DFT results

| crystal | symmetry | system | method | result | observed |
|---|---|---|---|---|---|
| Te2W | - | substitutional molybdenum on the tungsten site (MoW) in a sheet, 1 out of 12 | DFT-PBE | a-axis lattice constant 3.568 angstrom; out-of-plane distance between the outermost atoms 3.638 angstrom; average distance from the dopant site to its 6 nearest neighbors 2.744 angstrom; per-atom area change ΔA/A0 0.006 % | - |
| In2AlSb3 | P3m1 | - | DFT-PBE | a-axis lattice constant 4.595 angstrom; c 22.55 angstrom | - |
| AuLa2Pt3Si4 | C2, No. 5 | - | DFT-PBEsol | a-axis lattice constant 6.104 angstrom; length of lattice vector b 9.969 angstrom; c 6.103 angstrom | - |
| Si2Ti | - | (100)-cut slab, ~7 Å thick | DFT-PBEsol | a-axis lattice constant 5.906 angstrom; length of lattice vector b 5.906 angstrom; mean nearest-neighbour (NN) spacing 2.456 angstrom; out-of-plane distance between the outermost atoms 5.894 angstrom | - |
| B4NP3 | P-43m, No. 215 | - | DFT-PBE | a-axis lattice constant 4.339 angstrom | - |
| ordered InP0.5Sb0.5 | P3m1, No. 156 | - | DFT-PBEsol | a-axis lattice constant 4.369 angstrom; c 7.219 angstrom; crystallographic density Dx 5.321 g/cm3; mean nearest-neighbour (NN) spacing 2.622 angstrom; average distance from P to its 4 nearest neighbors 2.609 angstrom | - |
| CsCl-type HgLi | - | - | DFT-r2SCAN | a-axis lattice constant 3.293 angstrom | a = 3.29 Å (CsCl type, 298 K) |
| HfSSe | P21/m, No. 11 | substitutional tellurium on the sulfur site (TeS), 1 out of 8 | r²SCAN+D3(BJ) | a-axis lattice constant 6.189 angstrom; length of lattice vector b 3.702 angstrom; c 6.408 angstrom; average distance from the dopant site to its 3 nearest neighbors 2.860 angstrom; relative variation of the volume per atom 2.809 % | - |
| Ge2STe | Cm | - | DFT-PBEsol | a-axis lattice constant 7.090 angstrom; length of lattice vector b 3.977 angstrom; c 6.797 angstrom; crystallographic density Dx 5.600 g/cm3; mean nearest-neighbour (NN) spacing 2.599 angstrom; β angle of the conventional unit cell 109.3 degrees | - |
| GeSe6Sn2 | P-31m, No. 162 | - | PBE+D3(BJ) | a-axis lattice constant 6.517 angstrom; c 6.030 angstrom; crystallographic density Dx 5.868 g/cm3; mean nearest-neighbour (NN) spacing 2.625 angstrom; avg. interlayer spacing 6.030 angstrom | - |
| B3P2N | Cmc21 | O substituting for N, 1 in 8 | DFT-PBEsol | a-axis lattice constant 8.967 angstrom; length of lattice vector b 5.137 angstrom; c 4.968 angstrom; average distance from the dopant site to its 4 nearest neighbors 1.770 angstrom; relative variation of the volume per atom 1.040 % | - |
| wurtzite BrLi | - | - | DFT-PBEsol | a-axis lattice constant 4.162 angstrom; c 6.644 angstrom; crystallographic density Dx 2.894 g/cm3; mean nearest-neighbour (NN) spacing 2.529 angstrom; shortest interatomic distance d_min 2.529 angstrom | BrLi (Fm-3m): density = 3.46 g/cm³ (theoretical density) |
| O3W | P4/nmm, No. 129 | substitutional phosphorus on the oxygen site (PO) (next to 1 W), -0.8% biaxial strain in the (001) plane, 1/24 doping | DFT (LDA) | a-axis lattice constant 5.263 angstrom; c 4.160 angstrom; average distance from the impurity site to its closest neighbour 2.199 angstrom; relative variation of the volume per atom 6.625 % | - |
| ordered Hf0.5Zr0.5O2 | I-4m2, No. 119 | - | DFT-PBEsol | a-axis lattice constant 3.991 angstrom; c 10.59 angstrom; crystallographic density Dx 6.570 g/cm3; mean nearest-neighbour (NN) spacing 2.060 angstrom; average distance from Hf to its 6 nearest neighbors 2.079 angstrom | - |
| ordered GaTe0.75Se0.25 | P3m1, No. 156 | substitutional antimony on the tellurium site (SbTe) (site 2 of 3), 1 out of 12 | r²SCAN+D3(BJ) | a-axis lattice constant 4.016 angstrom; c 16.43 angstrom; average distance from the dopant site to its 3 nearest neighbors 2.580 angstrom; relative variation of the volume per atom -1.311 % | - |
| Be2MgN2 | P-3m1, No. 164 | - | DFT-PBEsol | a-axis lattice constant 2.940 angstrom; c 5.065 angstrom; crystallographic density Dx 3.081 g/cm3; mean nearest-neighbour (NN) spacing 1.851 angstrom; average distance from N to its 4 nearest neighbors 1.767 angstrom | a = 2.955, c = 5.088 Å (diffraction) |
| MgO3Pb | R3c, No. 161 | - | DFT-PBEsol | a-axis lattice constant 5.407 angstrom; c 14.36 angstrom; crystallographic density Dx 7.661 g/cm3; mean nearest-neighbour (NN) spacing 2.076 angstrom; shortest interatomic distance d_min 2.061 angstrom | - |
| GeSb2Se4 | - | sheet, under +2.4% of biaxial strain in its plane | rev-vdW-DF2 | a-axis lattice constant 4.083 angstrom; out-of-plane distance between the outermost atoms 10.27 angstrom | - |
| FePbRu2 | Fm-3m, No. 225 | - | DFT-PBEsol | a-axis lattice constant 6.243 angstrom; crystallographic density Dx 12.70 g/cm3; mean nearest-neighbour (NN) spacing 2.703 angstrom; shortest interatomic distance d_min 2.703 angstrom | - |
| AlAs3GaIn | P1, No. 1 | substitutional germanium on the aluminum site (GeAl) (site 1 of 2), 1 out of 4 | DFT-PBE | a-axis lattice constant 4.194 angstrom; length of lattice vector b 7.248 angstrom; c 11.04 angstrom; average distance from the dopant site to its 4 nearest neighbors 2.560 angstrom; relative variation of the volume per atom 1.471 % | - |
| Rh2O3 | R-3c | - | DFT-r2SCAN | a-axis lattice constant 5.146 angstrom; c 13.89 angstrom | a = 5.108, c = 13.87 Å (corundum, low-temperature modification) |
| HfSe6Sn2 | C2/m, No. 12 | - | PBE+D3(BJ) | a-axis lattice constant 13.67 angstrom; length of lattice vector b 3.792 angstrom; c 9.084 angstrom; crystallographic density Dx 6.469 g/cm3; mean nearest-neighbour (NN) spacing 2.699 angstrom; β angle of the conventional unit cell 104.0 degrees | - |
| NbS3SeW | P1, No. 1 | - | r²SCAN+D3(BJ) | a-axis lattice constant 3.287 angstrom; length of lattice vector b 5.700 angstrom; c 12.79 angstrom | - |
| calcite-type BInO3 | - | substitutional silicon on the boron site (SiB), 1 out of 8 | DFT-PBE | a-axis lattice constant 4.951 angstrom; c 15.86 angstrom; average distance from the dopant site to its 3 nearest neighbors 1.601 angstrom; relative variation of the volume per atom 3.213 % | - |